Calculations on Mg$_{2}$CdZn$_{3}$O$_{6}$ [Cm, monoclinic] with PBEsol yield a v$_{t}$ (polycrystal) of 2.686 km s⁻¹ and a θ$_{D}$ from elastic constants of 389.1 K. Calculations on Y$_{4}$Ni$_{3}$PtSb$_{4}$ [P-43m, cubic] with r2SCAN+rVV10 yield an average volume per atom of 22 Å³ per atom. With LDA, we obtain for a silver substitutional on mercury (Ag$_{Hg}$) (site 1 of 3) in Cd$_{3}$Hg$_{3}$Se$_{2}$Te$_{4}$ [P1, triclinic] (site fraction 1/6) a calculated ε(lowest unoccupied) − ε(highest occupied) of 0.000 eV. With PBE, we obtain for ordered Hf$_{0.5}$Zr$_{0.5}$N [C2/m, monoclinic] (remark: without LO-TO splitting) a top zone-centre optical mode of 504 cm^-1. With r²SCAN, we obtain for TiSn$_{3}$S$_{4}$Se$_{4}$ [C2/m, monoclinic] a mean nearest-neighbour (NN) distance of selenium for a coordination number of 4 of 2.898 Å. With r²SCAN, we obtain for the (110) NiCuAl$_{2}$ surface [P4/mmm, tetragonal] (slab thickness = 8.2 Å) a DOS near E$_{F}$ (about ±0.2 eV) of 0.351 states/eV per atom. With MACE-MPA-0 (machine-learned potential), we obtain for TaSiC$_{2}$ [R3m, rhombohedral] a compression modulus of 166 GPa. Calculations on a substitutional phosphorus impurity (P$_{Ge}$) in germanium (site fraction 1/32) with optB86b-vdW (remark: doubtful: it includes the strain energy of another functional's geometry) yield an energy of substitution of 0.5 eV. With WC, we obtain for Ta substituting for Ti in CrTiN2 [R-3m] (1 in 7) (remark: doubtful: it includes the strain energy of another functional's geometry) an energy of substitution of 1.6 eV. With PBEsol, we obtain for the (010) HfTiN surface [Cmmm, orthorhombic] (slab thickness = 15.0 Å) an average nearest-neighbor distance of 2.115 Å, an extent of the slab's atomic coordinates along the surface normal of 14.06 Å and a shortest nearest-neighbor distance of 2.068 Å. With PET-OMat-S (machine-learned potential), we obtain for CoNi$_{3}$Al$_{4}$ [Im-3m, cubic] an arithmetic mean of the Voigt and Reuss shear moduli of 68.25 GPa, an E$_{Hill}$ of 179.1 GPa, a ΔE$_{mix}$ vs. Pm-3m CoAl and Pm-3m NiAl of 13.13 meV/atom, a Poisson's ratio (Hill) of 0.312, a longitudinal acoustic velocity (polycrystalline average) of 6.476 km s⁻¹ and a v$_{t}$ (polycrystal) of 3.384 km s⁻¹. With PBEsol, we obtain for Ni substituting for Zn in hcp Zn [P63/mmc] (1 in 36) (remark: doubtful) an energy of substitution of -0.6 eV. Calculations on the (0001) surface of hcp Sc [P63/mmc] (20.6 Å film) with PBE yield a surface energy γ of 1.3 J/m2. With HSE06@PBE, we obtain for the (11-20) ordered Mg$_{0.5}$Cd$_{0.5}$S surface [P3m1, trigonal] (slab thickness = 10.2 Å) an electron affinity χ of 3.6 eV. Calculations on a neutral calcium vacancy (V$_{Ca}$) in cotunnite-type calcium fluoride (24-atom simulation cell) with r²SCAN yield a total spin moment m$_{s}$ of the cell of 2 μ_B and a maximum site-projected spin moment of 0.366 μ_B. Calculations on the (010) CoFe surface [Cmmm, orthorhombic] (slab thickness = 10.1 Å) with EAM (force field) yield a surface energy γ of 1.8 J/m2. With WC, we obtain for a sheet of Mo3WSe8 an electron affinity χ of 3.8 eV. Calculations on ordered Al$_{0.75}$Ga$_{0.25}$P [P6$_{3}$mc, hexagonal] with PET-MAD-S 1.6+D3(BJ) (machine-learned potential) yield a formation energy from the elements of -0.7 eV/atom. Experiment gives Ti2Ga (P63/mmc) a formation enthalpy of -117 kJ/mol (give or take 0.015, by high-temperature direct synthesis calorimetry). With PBE, we obtain for Ti$_{2}$Ga [P6$_{3}$/mmc, hexagonal] (remark: doubtful: it includes the strain energy of another functional's geometry) a formation energy from the elements of -0.4 eV/atom. Calculations on a neutral H interstitial in LaYCl6 [P-6] (24-atom cell, from the pure elements) with PBEsol yield an E$_{f}$ of 2.6 eV. Calculations on a sheet of Sc4Sb4Se8TeS3 with LDA (remark: doubtful: it includes the strain energy of another functional's geometry) yield an enthalpy of mixing from the two-dimensional end members ScSbSe$_{2}$Te and ScSbSe$_{2}$S of the same structure type of -2.427 meV/atom. With PBEsol, we obtain for the (0001) ilmenite cadmium metastannate surface (slab thickness = 20.0 Å) a surface energy γ of 0.6 J/m2. With PET-OMat-S (machine-learned potential), we obtain for Li$_{6}$VBr$_{8}$ [Fm-3m, cubic] a Poisson's ratio (Hill) of 0.252, a longitudinal acoustic velocity (polycrystalline average) of 3.345 km s⁻¹, a v$_{t}$ (polycrystal) of 1.925 km s⁻¹ and a θ$_{D}$ from elastic constants of 226.2 K. Calculations on the (11-20) ordered InP$_{0.5}$As$_{0.5}$ surface [R3m, rhombohedral] (slab thickness = 8.6 Å) with PBEsol+D3(BJ) yield an electron affinity χ of 4.1 eV.